* Mg6STe5 (Cm): PW91 computed electronic band gap 1.99 eV
* ordered BiTe0.5Se0.5 (P3m1), constrained to the Sb2TeSe lattice: HSE06 (remark: doubtful: the step to a band edge, which was taken from another method's bands, may not hold here) computed electronic band gap 0.24 eV
* GeBi4Te7 (P-3m1), -1.5% uniaxial strain along [1-100]: HSE06@PBE computed electronic band gap 0.70 eV; vs experiment: unstrained GeBi4Te7 (P-3m1): band gap 0.22 eV (0 K, intrinsic conductivity against temperature)
* LaMgTl (P-62m), [11-20] axis strained uniaxially by -1.6%: PBEsol computed electronic band gap 0.00 eV
* antifluorite Rb2S (Fm-3m), (001)-plane biaxial strain: -1%: PBEsol computed electronic band gap 1.92 eV
* C3TiV2 (P-3m1), constrained to the Ta2TiC3 lattice: revPBE computed electronic band gap 0.00 eV
* HfSeTe (P3m1), +3% uniaxial strain along [1-100]: PBE computed electronic band gap 0.00 eV
* BaCaF2Cl2 (P4mm), +0.8% uniaxial strain along [001]: PW91 computed electronic band gap 5.00 eV
* FeO6RuSc2 (C2/m): SCAN computed electronic band gap 0.00 eV
* GeSb2Se2Te2 (I-4m2): r2SCAN+rVV10 computed electronic band gap 0.00 eV
* AlRe3 (Cmcm): r2SCAN computed electronic band gap 0.00 eV
* GaSb: HSE06 computed electronic band gap 0.27 eV; vs experiment: band gap 0.67 eV (direct)